Simulation summary

According to MACE-MPA-0 (machine-learned potential), Al₂Au₃PdCa₂ [No. 156] has an elastic constant C44 of 27.82 GPa, a Poisson's ratio (Hill average) of 0.249, a longitudinal speed of sound in a polycrystal of 3.233 km/s, a transverse speed of sound in a polycrystal of 1.869 km/s and an elastic Debye temperature of 224.1 K.
According to TM, ordered Cd₀.₅Mg₀.₅Se [No. 36] has a computed smallest direct gap of 0.915 eV.
According to AM05, Ba3ZnSe4 [R-3c] has a mean electron mass of 0.76 electron masses.
According to HSE06, Cr₂AsTe₆ [No. 162] (lattice fixed to that of Cr₂SbTe₆) has a computed band gap of 0.00 eV.
At the MACE-MPA-0 (machine-learned potential) level, Ni₅MnP [No. 123] shows a shear modulus (Hill average) of 82.55 GPa, a Young's modulus (Hill average) of 215.5 GPa, an elastic constant C11 of 262.6 GPa, an elastic constant C12 of 139.3 GPa, an elastic constant C13 of 144.4 GPa and an elastic constant C33 of 281.2 GPa.
According to r2SCAN, GaAl₆P₄As₃ [No. 160] (+1.6% biaxial strain parallel to (0001)) has a volume of 22.0 Å³ per atom.
At the MS1 level, AgPbBi2Te4 [P2/m] (at 2 GPa) shows a computed band gap of 0.00 eV.
At the r2SCAN level, KNaNb2S6 [Cm] shows an energy of formation of -1.20 eV per atom.
At the PET-OMAD-S (machine-learned potential) level, Mo₂TiSi₂C₅ [No. 156] shows a volume of 11.7 Å³ per atom.
At the HSE06 level, Ta2NbGe2 [P4/mbm] shows a volume of 16.5 Å³ per atom.
At the PBEsol+DMFT level, Ag₅Ti [No. 65] shows a computed band gap of 0.00 eV.
According to PET-MAD-S 1.6 (machine-learned potential), PdZr₂Si₂ [No. 71] has a volume of 16.9 Å³ per atom.
At the r2SCAN-L level, NiCaO₂ [No. 123] (P = 4 GPa) (remark: doubtful) shows a mean Fermi velocity of 2.234 10⁵ m/s, a spin polarisation near the Fermi level of -49.40 % and a largest spin moment on one atom of 0.186 μB.
According to OFR2, PtZr₄Si₄ [No. 12] (remark: doubtful: it includes the strain energy of another functional's geometry) has an energy of formation of -1.01 eV per atom.
Experimentally, unstrained Sb2S3 (Pnma) has a volume of 24.22 Å³/atom (128 K, diffraction). At the rev-vdW-DF2 level, orthorhombic diantimony trisulfide (+1.5% biaxial strain parallel to (100)) shows a volume of 24.6 Å³ per atom.
At the PBEsol level, AgAsF4 [P4/mmm] shows a mean electron mass of 0.49 electron masses.